Calculated properties

formula & space group & case & experiment & functional & result \\
\hline
hexagonal Cu2F10Zr & P-6m2 & - & - & DFT-r2SCAN & enthalpy of formation -2.5 eV atom⁻¹ \\
hexagonal Ba2MoO6Ta & P-6m2 & - & - & DFT-r2SCAN & maximum local magnetic moment 1.23 Bohr magnetons; net magnetization 0.00 T; min(E_non-FM) − EFM -77 meV per magnetic atom \\
IrSe2Br & Pca21 & - & - & r2SCAN+D4 & magnetization M 0.0 μB/atom \\
monoclinic I6K2SnSr & P21/m & - & - & DFT-r2SCAN & ρ 3.07 g cm⁻³; cohesive energy of the solid 2.83 eV atom⁻¹ \\
trigonal AsCaHMg & P3m1 & - & - & DFT-PBE & calculated Eg (direct) 2.22 eV \\
tetragonal LaMn2O5Sr & P4/mmm & - & - & r2SCAN+U & ρ 5.74 g cm⁻³; decomposition energy ΔEd (compound minus competing phases) 8 meV/atom; density of states at the Fermi energy 0.08 per eV per atom \\
chalcopyrite LGSe & - & - & LiGaSe2 (Pna21): volume 22.98 Å³/atom (diffraction) & r2SCAN+rVV10 & cell volume per atom 23 A^3/atom \\
orthorhombic BaF8Sc2 & Cmmm & - & - & r2SCAN+rVV10 & bulk elastic modulus 58 GPa \\
orthorhombic AlCl8Nb & Cmcm & - & - & r2SCAN+rVV10 & magnetization M 0.0 μB/atom \\
KInS2 & R-3m & - & - & r2SCAN+rVV10 & enthalpy of formation -1.2 eV atom⁻¹ \\
KSrP & P63/mmc & - & - & DFT-r2SCAN & ρ 2.99 g cm⁻³; decomposition energy ΔEd (compound minus competing phases) 291 meV/atom; cohesive energy of the solid 2.64 eV atom⁻¹ \\
orthorhombic Hf3Pd2Si3 & Cmcm & - & - & DFT-PBE & magnetization M 0.0 μB/atom \\
rhombohedral zinc phosphorus triselenide (Zn2P2Se6) & R-3 & gap: HSE06, wavelength: 589, thickness: 500 & - & r2SCAN+rVV10 with independent particles and HSE06's gap & high-frequency dielectric constant ε∞ in the independent-particle approximation 7.83 \\
tetragonal molybdenum borosilicide (Mo5SiB2) & I4/mcm & - & - & DFT-r2SCAN & enthalpy of formation -0.4 eV atom⁻¹ \\
tetragonal Ag3Zr4 & I4/mmm & - & - & DFT-r2SCAN & bulk elastic modulus 112 GPa \\
MnCrGeO6 & P42nm & double counting: following, kelvin: 600 & - & PBEsol+DMFT at 600 K with no U on the anions, paramagnetic & paramagnetic DMFT band gap 0.0 eV; largest long-lived local moment of the paramagnet along a single axis from dynamical mean-field theory 2.8 Bohr magnetons; maximum root-mean-square z component of the instantaneous local moment in DMFT 3.02 Bohr magnetons \\
hexagonal O3SbSc & P63mc & - & - & DFT-HSE06 & calculated Eg (direct) 4.08 eV \\
monoclinic titanium(IV) sulfide (TiS2) & C2/m & - & - & DFT-PBE & magnetization M 0.0 μB/atom \\
tetragonal Al4CoGaZr & I4mm & - & - & DFT-r2SCAN & cell volume per atom 16 A^3/atom \\
monoclinic tungsten(VI) oxide (WO3) & P21/c & - & WO3 (triclinic, P-1): density 7.16 g/cm³ & r2SCAN+D4 & ρ 7.41 g cm⁻³ \\
tetragonal Ba3FeO7Sb & I4mm & - & - & r2SCAN linear response, mean field & Néel temperature in the mean-field approximation (linear response) 676 K \\
monoclinic CoMnNd2O6 & P21/m & - & - & a test of r2SCAN+U's magnetic order (no splitting calculated) & HSE06 mean altermagnetic band splitting 0.000 eV \\
LuIrS & F-43m & - & - & vdW-DF3-opt2 & magnetization M 0.0 μB/atom \\
tetragonal BaF4Hg & I4/mcm & - & - & DFT-HSE06 & calculated Eg (direct) 4.31 eV \\
monoclinic AlAuSiTe4 & C2 & - & - & DFT-r2SCAN & enthalpy of formation -0.2 eV atom⁻¹ \\
tetragonal Hf9Pd10 & P4/mmm & - & - & DFT-r2SCAN & magnetization M 0.2 μB/atom \\
Ba2NdMoO6 & I4/m & - & - & DFT-PBE & ρ 6.40 g cm⁻³; decomposition energy ΔEd (compound minus competing phases) 9 meV/atom; density of states at the Fermi energy 0.37 per eV per atom \\
SbO2F & Pnma & - & - & DFT-HSE06 & calculated Eg (direct) 3.53 eV \\
cubic BiRhTe & P213 & - & - & r2SCAN+rVV10 & shear modulus 61 GPa; modulus of elasticity 155 GPa \\
rhombohedral H3LiMg & R-3 & - & - & DFT-r2SCAN & magnetization M 0.0 μB/atom \\
monoclinic As3Cr3K & P21/m & - & - & DFT-HSE06 & calculated band gap Eg 0.0 eV \\
tetragonal NaO4V2 & I41/amd & - & - & DFT-r2SCAN & magnetization M 0.4 μB/atom \\